At the SevenNet-0 (machine-learned potential) level, orthorhombic Zn2AuLaSi (space group Imm2) shows a volume of 19.6 Å³ per atom.
According to HSE06+D3(BJ), monoclinic TaHf3S2Te6 (space group P2/m) has a volume of 25.5 Å³ per atom.
According to EAM (force field), orthorhombic NiFe3 (space group Immm) has a volume of 11.2 Å³ per atom.
At the DFT (PBEsol) level, tetragonal AgSr2 (space group I4/mcm) shows a volume of 36.1 Å³ per atom.
According to HSE06 hybrid DFT, cubic Cu3Ti (space group Pm-3m) (remark: doubtful) has a volume of 13.6 Å³ per atom.
According to HISS, orthorhombic Sc4CS3 (space group Cmmm) has a volume of 16.3 Å³ per atom.
According to DFT (PBEsol), monoclinic ordered LaCsSe0.5S0.5Te (space group Pm) has a volume of 37.2 Å³ per atom.
At the r2SCAN meta-GGA level, tetragonal RuV2Si2 (space group P4/mbm) shows a volume of 12.9 Å³ per atom.
At the HSE06 hybrid DFT level, orthorhombic Hg2CdS3 (space group Imm2) shows a volume of 25.8 Å³ per atom.
According to PET-OMAD-S (machine-learned potential), tetragonal SnCd2S4 (space group I-4) has a volume of 24.8 Å³ per atom.
At the HSE06 hybrid DFT level, rhombohedral InScSe2 (space group R3m) shows a volume of 25.7 Å³ per atom.
At the BLYP level, monoclinic Ir5Nb (space group P2/m) shows a volume of 15.7 Å³ per atom.
According to MACE-MPA-0 (machine-learned potential), rhombohedral LaYO3 (lanthanum yttrium oxide) (space group R-3) has a volume of 16.4 Å³ per atom.
At the PET-MAD-S 1.6 (machine-learned potential) level, monoclinic In4NP2As (space group Cm) shows a volume of 23.4 Å³ per atom.
According to DFT (PBEsol), Au4Ag5 (space group I4/mmm) has a volume of 16.8 Å³ per atom.
At the SevenNet-l3i5 (machine-learned potential) level, tetragonal PtSi (platinum silicide) (space group I4/mcm) shows a volume of 20.2 Å³ per atom. Measurements on PtSi (Pnma) find a volume of 14.79 Å³/atom (diffraction).
At the PET-OMAD-S (machine-learned potential) level, rhombohedral InSbSe2 (space group R-3m) shows a volume of 26.2 Å³ per atom.
At the r2SCAN meta-GGA level, trigonal Ir2CaO6 (space group P-31m) shows a volume of 12.9 Å³ per atom.
According to DFT (PBEsol), cubic CaSrSi (space group F-43m) has a volume of 32.7 Å³ per atom. In experiments on CaSrSi (Pnma), the volume is 30.63 Å³/atom (diffraction).
According to HSE06 hybrid DFT, monoclinic Cu2Ni4Co (space group C2/m) (remark: doubtful: the cell isn't fully relaxed) has a volume of 11.7 Å³ per atom.
According to PET-OMat-S (machine-learned potential), hexagonal AlPtTh (space group P-62m) has a volume of 21.6 Å³ per atom.
According to HSE06 hybrid DFT, triclinic Ru4Sb3AsS4 (space group P1) has a volume of 17.6 Å³ per atom.
At the MACE-MPA-0 (machine-learned potential) level, tetragonal Ni2Nb (space group I4/mmm) shows a volume of 13.4 Å³ per atom.
At the DFT (PBEsol) level, triclinic ordered Cs0.5Rb1.5Li2SiO4 (space group P1) shows a volume of 14.4 Å³ per atom.